Calculated properties

compound; symmetry; method; result; expt.
calcite-type iron(III) borate; -; r2SCAN+U; "largest sphere-integrated spin magnetic moment 4.05 μ_B; mean spin splitting ⟨ΔEs⟩ of the filled bands (topmost 1 eV) 0.057 eV; avg. spin splitting (CBM to CBM + 1 eV) 0.009 eV; relative energy of the lowest-lying non-altermagnetic spin structure (lowest altermagnet taken as zero) 38 meV per magnetic atom"; ordered moment 4.7 μB (for Fe, at 77 K)
Ni2CoP2O8; P2_1; r2SCAN+U; "largest sphere-integrated spin magnetic moment 2.60 μ_B; mean spin splitting ⟨ΔEs⟩ of the filled bands (topmost 1 eV) 0.027 eV; avg. spin splitting (CBM to CBM + 1 eV) 0.006 eV; relative energy of the lowest-lying non-altermagnetic spin structure (lowest altermagnet taken as zero) 0.5 meV per magnetic atom"; -
Ni-Rh-Pd-Sn compound NiRhPdSn; I-4m2; DFT-r2SCAN; largest sphere-integrated spin magnetic moment 0.79 μ_B; -
lanthanum manganese platinum boride (La2MnPt6B); R-3m; DFT-r2SCAN; largest sphere-integrated spin magnetic moment 3.92 μ_B; -